Computed values

Formula	Symmetry	System	Functional	Cell volume per atom [Å3/atom]	experiment
Ti3MoIn2	P4/mmm	-	r²SCAN-L	18.1	-
Ta3Nb3As3Sb2P	C2	under biaxial strain of -0.75% in the (001) plane	r²SCAN+SOC	18.2	-
MgCu2SiS2TeSe	P1	-	optB88-vdW	22.5	-
Bi4SeTe5	R-3m	+0.8% uniaxial strain along [1-100]	r²SCAN+rVV10	34.0	-
SrZnSb	C2/m	-	r²SCAN+SOC	29.6	-
AuIn	Pm-3m	-	optB88-vdW	21.8	-
InAlS3	Cc	-	DFT-PBEsol	23.6	-
Ag3As11	Cm	under biaxial strain of +2% in the (001) plane	MACE-MPA-0 (machine-learned potential)	26.3	-
HfTiSi2O8	I-4m2	-	PET-OMAD-S (machine-learned potential)	10.2	-
CaHfTiPt2	I-4m2	-	vdW-DF	22.4	-
TaNb2N3	P31m	-	r²SCAN+SOC	13.1	-
Mg4SnGe	P4/mmm	-	DFT-PBEsol	23.4	-
SrCaMgN6C6O6	R3	-	DFT-PBEsol	10.2	-
PtTe2	Pnnm	-	MACE-MPA-0 (machine-learned potential)	26.5	PtTe2 (P-3m1): volume = 24.43 Å³/atom (diffraction)
Ba2ZrGeO6	P4/mmm	-	MACE-MPA-0 (machine-learned potential)	14.1	-
PtTa2S4Se2	C2/m	-	vdW-DF-C09	19.4	-
C40 CrSi2	P6222	-	LAK	11.7	volume = 12.02 Å³/atom (diffraction)
BaZnGa2Al	I-4m2	-	DFT (LDA)	20.9	-
VMo	Pm-3m	-	mBEEF	14.1	-
Ta4Au	I4/m	under biaxial strain of +2% in the (110) plane	vdW-DF3-opt2	18.0	-
Zr2NbNi2	Immm	-	optPBE-vdW	17.5	-
CuNiP	F-43m	-	LAK	13.1	-
SnAs2Se2Te2	R3m	-	rVV10	28.0	-
CdSnAsSb	Cc	-	optB88-vdW	33.2	-